Simulation summary

Compound; Space group; Functional; Volume [Å³/atom]; lab value
As2Te3; C2/m, No. 12; PET-OMAD-S+D3(BJ) (machine-learned potential); 25.7; volume = 28.25 Å³/atom (diffraction)